Computed values

1. Zr5Ti3Co2Ag6 (space group I4mm, tetragonal), at 2.5 GPa: PET-OMat-S (machine-learned potential) cell volume per atom 17.6 Å³ per atom
2. C8H16N2O8S2 (space group P-1, triclinic), at 1.5 GPa: PET-MAD-S 1.6+D3(BJ) (machine-learned potential) cell volume per atom 8.4 Å³ per atom [observed: C8H16N2O8S2 (P-1) at ambient pressure: volume 9.32 Å³/atom (295 K, diffraction)]
3. Au7Cu2 (space group P-31m, trigonal): r2SCAN cell volume per atom 16.4 Å³ per atom
4. CeCo3B2 (space group P6/mmm, hexagonal): GAM cell volume per atom 10.8 Å³ per atom [observed: volume 11.23 Å³/atom (diffraction)]
5. Pd2CuSn4 (space group R-3m, rhombohedral), +3% biaxial strain in the (11-20) plane: PBEsol cell volume per atom 20.8 Å³ per atom
6. NiAu3In (space group I4mm), +2% biaxial strain in the (100) plane: r2SCAN cell volume per atom 17.0 Å³ per atom
7. CrGaF6 (space group P3, trigonal): PBEsol cell volume per atom 11.7 Å³ per atom
8. Cr5Mn (space group Cmmm): MEAM (force field) cell volume per atom 12.1 Å³ per atom
9. 1T-HfSe2 (space group P-3m1, trigonal), +3% uniaxial strain along [1-100]: r2SCAN+rVV10 cell volume per atom 25.7 Å³ per atom
10. Pb5HgSe3Te3 (space group P3m1, trigonal): HSE06 cell volume per atom 30.7 Å³ per atom
11. Hg6S3Se2Te (space group R3m, rhombohedral): Stillinger-Weber (force field) cell volume per atom 27.3 Å³ per atom
12. InGa6As7 (space group R3m): PET-MAD-S 1.6 (machine-learned potential) cell volume per atom 23.6 Å³ per atom
13. stannite BeCu2SnS4: PBEsol cell volume per atom 17.9 Å³ per atom
14. TiSTe (space group P3m1, trigonal), +3.6% biaxial strain in the (0001) plane: rev-vdW-DF2 cell volume per atom 24.2 Å³ per atom
15. Ca4N2ClI (space group R-3m, rhombohedral): r2SCAN cell volume per atom 20.9 Å³ per atom
16. La3Ru2Ge3 (space group C2/m, monoclinic), -1% biaxial strain in the (010) plane: PBEsol cell volume per atom 22.2 Å³ per atom
17. MgLa2PbO6 (space group R-3, rhombohedral): HSE06 cell volume per atom 13.5 Å³ per atom
18. InAl2GaSb3As (space group Pm, monoclinic): HSE06 cell volume per atom 28.9 Å³ per atom
19. PbSn2S3 (space group P-3m1, trigonal): optPBE-vdW cell volume per atom 26.1 Å³ per atom
20. WSiO4 (space group Pmm2, orthorhombic), Pmm2 order with 40% unlike pairs: PBEsol cell volume per atom 9.8 Å³ per atom
21. LiNbPt2 (space group P4/mmm, tetragonal): MACE-MPA-0 (machine-learned potential) cell volume per atom 14.8 Å³ per atom
22. CoIr2Si4 (space group C2/m, monoclinic): r2SCAN cell volume per atom 13.7 Å³ per atom
23. ScNiCr2O6 (space group R3, rhombohedral), -3.6% uniaxial strain along [11-20]: r2SCAN cell volume per atom 9.9 Å³ per atom
24. Sc2W (space group I4/mmm, tetragonal): HSE06 cell volume per atom 21.3 Å³ per atom